ordered Na0.8Li0.2Br in #139, +1% uniaxial strain along [001] / DFT (PBE) / unit-cell edge length a 4.209 Å / c 29.86 Å / ρ 3.129 g/cc / mean distance to the closest neighbouring atom 2.910 Å / minimum first-shell distance around Li 2.827 Å / longest Li bond length in the first coordination shell 2.976 Å
Nb4VSe8 in P63/mmc, at 4 GPa / DFT (PBEsol) / magnetization M 0.12 Bohr magnetons per atom
GaAlAsSb in R3m, -2% biaxial strain in the (10-10) plane / DFT (PBE) / volume per atom 26.2 Å³ per atom
Na2NiV2F14 in #12 / DFT (r2SCAN) / magnetization M 0.11 Bohr magnetons per atom
Ti3MoN2 in #44 / DFT (r2SCAN) / density of states within about 0.2 eV of the Fermi energy 0.606 states/eV per atom
Ga6P5As in #25 / GW (G₀W₀@PBE) / computed minimum direct band gap 1.967 eV
Ag3In2Sn in #123 / DFT (r2SCAN) / density of states within about 0.2 eV of the Fermi energy 0.351 states/eV per atom
HfTiSbP in #186 / DFT (PBE) / volume per atom 19.4 Å³ per atom
In3PAs2 in I-4m2 / DFT (PBE) / ρ 5.093 g/cc / mean distance to the closest neighbouring atom 2.637 Å / unit-cell edge length a 4.326 Å / c 18.31 Å / mean distance between the indium site and the 4 closest atoms 2.647 Å
LiPO2 in #166 / HSE06@PBE / computed bandgap energy 1.68 eV
WSSe in P-3m1, +1.5% uniaxial strain along [11-20] / optB88-vdW (remark: without LO-TO splitting) / top zone-centre optical mode 410 cm-1 [measured: WSSe (P3m1): highest zone-centre phonon = 422 cm⁻¹ (film, 1 layer, 10 K, Raman)]
SnSi7 in Pm / GFN1-xTB (tight binding) / VRH shear modulus G 39.01 GPa / polycrystalline Young's modulus (Hill) 100.9 GPa
Mg3Hg2ZnTe6 in #156 / PET-MAD-S 1.6 (machine-learned potential) / bulk modulus 37 GPa
WMoS2Se2 in #156, -0.5% biaxial strain in the (0001) plane / PBE+D3(BJ) / volume per atom 18.3 Å³ per atom
PbNbCSn in #160 / rVV10 / ΔHf 0.28 eV/atom
GaAlPSb in R3m / DFT (PBEsol) / ΔHf -0.22 eV/atom